Q: What does r2SCAN+rVV10 give for TlUOBr4 (space group C2/m)?
A: The average volume per atom is 29.8 Å³ per atom.

Task: estimate the r²SCAN result for B1 Li1 Ru1 (space group P-42_1m).
Answer: average volume per atom 12.6 Å³ per atom

When K2 O3 Zr1 (Pnma) is measured, the volume is 18.20 Å³/atom (diffraction).
Task: estimate the r²SCAN result for K2 O3 Zr1 (space group C2/m).
Answer: average volume per atom 15.4 Å³ per atom

Q: What does PBE give for BaMnS3 (space group P63/mmc)?
A: The average volume per atom is 22.2 Å³ per atom.

Task: estimate the r²SCAN result for CsKPtAs2 (space group Cmcm).
Answer: average volume per atom 30.6 Å³ per atom

Task: estimate the PBE result for Bi2 Cs2 Pd1 (space group Cmcm).
Answer: average volume per atom 43.2 Å³ per atom

In the lab, Co1 Cu1 O2 (R-3m) shows a volume of 10.05 Å³/atom (diffraction).
Task: estimate the r2SCAN+U result for Co1 Cu1 O2 (space group P6_3/mmc) (spin-unpolarized).
Answer: average volume per atom 9.8 Å³ per atom

Q: What does r2SCAN+U give for F6 O7 V4 (space group R3)?
A: The average volume per atom is 19.2 Å³ per atom.

Q: What does r²SCAN give for CsSn2O3F3 (space group F222)?
A: The average volume per atom is 16.9 Å³ per atom.

Task: estimate the PBE result for cubic perovskite RbMnF3.
Answer: average volume per atom 15.8 Å³ per atom

Q: What does r2SCAN+rVV10 give for Au1 Bi1 Rb2 (space group Cmcm)?
A: The average volume per atom is 38.4 Å³ per atom.

Q: What does r²SCAN give for Cr1 F4 Li1 (space group P3)?
A: The average volume per atom is 10.4 Å³ per atom.

In the lab, Ca1 O6 Sr2 W1 (P21/c) shows a volume of 13.84 Å³/atom (293 K, diffraction).
Task: estimate the r²SCAN result for Ca1 O6 Sr2 W1 (space group C2/m).
Answer: average volume per atom 13.9 Å³ per atom

Q: What does r²SCAN give for Li3Ru6Zn2P6 (space group I4mm)?
A: The average volume per atom is 14.8 Å³ per atom.

Task: estimate the r2SCAN+rVV10 result for Pb4 S5 Sr1 (space group R-3m).
Answer: average volume per atom 26.5 Å³ per atom

Q: What does PBE give for HgAl2O4 (space group Fd-3m)?
A: The average volume per atom is 11.2 Å³ per atom.

Q: What does r²SCAN give for Co4As3P9 (space group R3)?
A: The average volume per atom is 14.9 Å³ per atom.

Task: estimate the r²SCAN result for Li4 N4 Nb1 Zr1 (space group P2/m).
Answer: average volume per atom 9.7 Å³ per atom

Task: estimate the r2SCAN+rVV10 result for ordered Ba0.5Ca0.5PO3 (space group P312).
Answer: average volume per atom 15.6 Å³ per atom

Q: What does r2SCAN+rVV10 give for C1 Cl2 Lu2 (space group R-3m)?
A: The average volume per atom is 20.0 Å³ per atom.

Q: What does r²SCAN give for O7 Tc2 Y2 (space group Fd-3m)?
A: The average volume per atom is 12.1 Å³ per atom.

Q: What does r²SCAN give for Mn2 O1 Se1 (space group P-4m2)?
A: The average volume per atom is 17.1 Å³ per atom.

Task: estimate the r2SCANh result for Cd2 Lu1 Nb1 O6 (space group R3).
Answer: average volume per atom 13.1 Å³ per atom

Task: estimate the r2SCAN+rVV10 result for Na2MnSe3 (space group C2/m).
Answer: average volume per atom 21.6 Å³ per atom